We ran MACE-MPA-0 (machine-learned potential) on Ca2HfZrO6 (P4/mmm) (remark: without LO-TO splitting) and found that its highest zone-center phonon frequency is 828 cm⁻¹. We ran DFT-PBEsol on diamond-cubic Ge (Fd-3m) and found that its lattice constant a is 5.673 Å, its density is 5.286 g/cm³ and its mean distance to the nearest neighbour is 2.456 Å. As measured, Ge (Fd-3m) has a = 5.62 Å (diamond structure) and a density of 5.32 g/cm³ (fcc, 293 K). When monoclinic Mg4CdPdAs4 (Pm, #6) is calculated with PW91, the density of states within about 0.2 eV of the Fermi level is 0.298 states/eV per atom. We ran DFT (LDA) on B2 MgAu and found that its volume is 16.7 Å³ per atom. Experiment gives MgAu (Pm-3m) a volume of 17.48 Å³/atom (diffraction).